trigonal RaPb₂Cl₆ (P3̄m1) by DD-r²SCANH with spin-orbit coupling -> calculated E_g 5.01 eV
Bi2O2(TeO3) (Cm) by r²SCAN+rVV10 -> magnetic moment per atom 0.00 μ_B/atom
pyrite-type nickel diarsenide (Pa3̄) by r²SCAN, from the optical spectrum -> conduction-electron plasma energy 2.38 eV
cubic Li₄Al₃Si₃O₁₂Br (P4̄3n) by r²SCAN+rVV10 -> calculated min. direct gap 5.51 eV
spinel magnesium gallate (Fd3̄m) by HSE06 -> mean atomic volume 10.3 Å³ per atom
cubic K₂Pb₂O₃ (I2₁3) by r2SCAN -> mean atomic volume 21.5 Å³ per atom; vs experimental value: volume = 21.31 Å³/atom (diffraction)
Sc16O21 (P-1) by r2SCAN -> electronic dielectric constant 7.68, frequency of the lowest-lying optical mode 96 cm-1, maximum zone-center phonon frequency with LO-TO splitting 691 cm-1, maximum principal value of the scandium Born effective charge tensor 7.13 e, highest principal index of refraction 3.13
BaBr2Cl4 (P2/m) by r2SCAN -> ΔE_f -1.27 eV per atom
orthorhombic KZnAl₃Ge (Cmcm) by PBE -> ΔE_f -0.03 eV per atom
MgSeCl6 (R-3) by r²SCAN+rVV10 -> magnetic moment per atom 0.00 μ_B/atom
Cs2LiAlF6 (P-3m1) by r²SCAN+rVV10 -> mean atomic volume 16.0 Å³ per atom
tetragonal BaFeO₂F (P4/mmm) by r2SCAN -> mean atomic volume 13.2 Å³ per atom